Computed values

Compound; Symmetry; System; lab value; Functional; Result
hexagonal diamond elemental silicon; P63/mmc, No. 194; +0.5% uniaxial strain along [1-100]; unstrained Si (Fd-3m): volume = 20.02 Å³/atom (diffraction); PW91; V/N 21 Å³/atom
trigonal Mg2ZnS3; P3m1, No. 156; -; -; MACE-MPA-0 (machine-learned potential); softest optical mode frequency at q = 0 (negative if unstable) 64.08 cm⁻¹